Calculated properties

With r²SCAN, we obtain for orthorhombic Ta2Zr2SiGe [Imma, no. 74] ((001) in-plane biaxial strain of +1%) a lowest optical phonon frequency at Γ (imaginary shown as negative) of 62.88 1/cm.

With GFN1-xTB (tight binding), we obtain for rhombohedral Al3InP2As2 [R3m, no. 160] (at 4 GPa) a cell volume per atom of 21.5 A^3/atom.

With OFR2, we obtain for monoclinic AlInAgMg [Cm, no. 8] a N(E) within ~0.2 eV of E_F of 0.266 states/eV per atom and a Fermi velocity averaged over the Fermi surface of 10.10 10⁵ m/s.

Calculations on monoclinic In4As2NP [Cm, no. 8] (uniaxial [001] strain of +2%) with HISS+SOC yield a cell volume per atom of 23.7 A^3/atom.

Calculations on trigonal RuMn2C6As6 [P-31m, no. 162] with N12 yield a lowest optical phonon frequency at Γ (imaginary shown as negative) of 25.03 1/cm.

Calculations on Ag2CuAsTe4 [I-4] (+2% biaxial strain in the (110) plane, other dimensions held) with HISS (remark: doubtful) yield a theoretical VBM–CBM gap of 0.56 eV.

With PET-OMAD-S (machine-learned potential), we obtain for cubic Hg3BeS4 [P-43m, no. 215] a cell volume per atom of 21.9 A^3/atom.

Calculations on BaAu2SiTe3Se [P1] with MVS yield a theoretical VBM–CBM gap of 0.98 eV.

In experiments on AlP (zincblende, F-43m) at ambient pressure, the band gap is 2.45 eV (298 K, indirect). With LDA, we obtain for tetragonal AlP [I4/m, no. 87] (at 1 GPa) a theoretical VBM–CBM gap of 0.00 eV.

Calculations on Nb3B4 [Immm] with r²SCAN yield a lowest optical phonon frequency at Γ (imaginary shown as negative) of 197.3 1/cm.

With GGA-PBEsol, we obtain for CaGeF6 [Fm-3m] a heat of formation of -3.07 eV/atom.

Calculations on rhombohedral AgZn2B [R3m, no. 160] with r²SCAN yield a theoretical VBM–CBM gap of 0.00 eV.

With r²SCAN+D3(BJ), we obtain for monoclinic PtHfSe2Te2 [Pm, no. 6] a heat of formation of -0.76 eV/atom.

Calculations on rhombohedral ScKS2 [R-3m, no. 166] with HSE yield a theoretical VBM–CBM gap of 2.83 eV.

With AM05, we obtain for monoclinic NbIn6SbTe4 [C2/m, no. 12] (remark: doubtful: it includes the strain energy of another functional's geometry) a heat of formation of 0.03 eV/atom.

Calculations on MgTiCuZn [F-43m] with GGA-PBEsol yield a N(E) within ~0.2 eV of E_F of 0.530 states/eV per atom and a Fermi velocity averaged over the Fermi surface of 4.137 10⁵ m/s.

Calculations on Ba3PCl3 [Pm-3m] with GLLB-SC yield an effective mass of electrons of 0.49 m_e.

Experiment gives unstrained AlSb (F-43m) a highest zone-centre phonon of 319 cm⁻¹ (infrared reststrahlen reflectivity). With GGA-PBEsol, we obtain for AlSb [P42/mnm] (-1.5% uniaxial strain along [110]) (remark: without LO-TO splitting) a highest optical phonon frequency at Γ of 330 1/cm.

When MoSrO4 (I41/a) is measured, the formation enthalpy is -1549 kJ/mol (298 K, Kubaschewski's thermochemical tables). With LDA, we obtain for scheelite-type MoSrO4 a heat of formation of -2.88 eV/atom.

With GGA-PBEsol, we obtain for monoclinic SnGeSeTe [Pm, no. 6] a lowest optical phonon frequency at Γ (imaginary shown as negative) of 32.81 1/cm.

With SCAN+rVV10, we obtain for orthorhombic Ta2Se5 [Cmmm, no. 65] a N(E) within ~0.2 eV of E_F of 0.556 states/eV per atom.

Calculations on rhombohedral La4Ba2SO7 [R3m, no. 160] ((0001) in-plane biaxial strain of +1.5%) with HSE yield an a-axis lattice constant of 7.661 angstrom, a unit-cell parameter c of 18.11 angstrom, a ρ of 5.272 g/cm3, a nearest-neighbor distance averaged over all atoms of 2.485 angstrom, a shortest La–neighbor distance in the first coordination shell of 2.422 angstrom and a longest La bond length in the first coordination shell of 2.570 angstrom.

Calculations on monoclinic AcLi2KAs2 [C2/m, no. 12] with HSE yield an a-axis lattice constant of 7.823 angstrom, a unit cell dimension b of 4.517 angstrom, a unit-cell parameter c of 8.803 angstrom, a ρ of 4.590 g/cm3, a nearest-neighbor distance averaged over all atoms of 2.855 angstrom and an average distance d_avg from Ac to the 12 nearest atoms of 3.342 angstrom.

With PET-OMat-S (machine-learned potential), we obtain for tetragonal Ni2PdMn [P4/mmm, no. 123] a heat of formation of -0.13 eV/atom.